Computed values

Task: estimate the r2SCAN result for Fe₂CoGe (P4/mmm, tetragonal) (ε_biax = +1% in the (100) plane, all other strains zero) (remark: without LO-TO splitting).
Answer: highest Γ-point phonon frequency 270 cm^-1

Task: estimate the SCAN+rVV10 result for AuGa2AlSb4 (C2/m).
Answer: volume 23.5 Å3/atom

Task: estimate the r2SCAN result for LaSc2RhZn2 (I4mm).
Answer: volume 20.5 Å3/atom

Task: estimate the vdW-DF-cx result for Ru3Mo3N4 (P4mm).
Answer: DOS within ~0.2 eV of EF 0.765 states/eV per atom, spin polarisation in the vicinity of the Fermi level 1.73 % and maximum spin magnetic moment on a single atom 0.431 μ_B

Task: estimate the PET-OMAD-S+D3(BJ) (machine-learned potential) result for ZnIn₂SnN₄ (I4̄, tetragonal).
Answer: VRH shear modulus G 55.67 GPa, Hill-averaged Young's modulus 147.8 GPa, C11 185.6 GPa, C12 124.2 GPa, C13 121.5 GPa and C33 182.6 GPa

Q: What does GW (G₀W₀@HSE06) give for BaSeI (Immm, orthorhombic)?
A: The calculated band-gap energy is 4.07 eV.

Task: estimate the r2SCAN result for Rb₃K₂I₅ (Immm, orthorhombic).
Answer: calculated band-gap energy 3.80 eV

Q: What does PBEsol give for Ba₂CuAuO₄ (P4/mmm, tetragonal) ((100) biaxial strain, ε = -1%)?
A: The cell length c is 9.034 Å, the crystallographic density Dx is 7.652 g cm⁻³, the nearest-neighbor distance averaged over all atoms is 2.123 Å, the minimum distance from Cu to its nearest neighbors is 1.881 Å, the longest Cu–X distance (X = first-shell neighbor) is 1.913 Å and the lattice strain Δd/d0 of the (100) planes is 0.666 %.

Task: estimate the LDA result for CaHgF₄ (P4/nmm, tetragonal) (2/2 superlattice).
Answer: E_f -2.91 eV/atom

Q: What does PBEsol give for ScCuSnS₃ (Ama2, orthorhombic)?
A: The bulk modulus B is 49 GPa.

Q: What does revTPSS give for L10 CoPt?
A: The volume is 13.0 Å3/atom.
Experiment gives it a volume of 13.34 Å³/atom (diffraction).

Task: estimate the PBEsol+DMFT result for TiZnB (P3̄m1, trigonal).
Answer: largest long-lived d-shell local moment in the paramagnetic state 0.065 μ_B, maximum instantaneous local moment of a d shell 1.614 μ_B and ratio of the quasiparticle effective mass to the band mass 1.101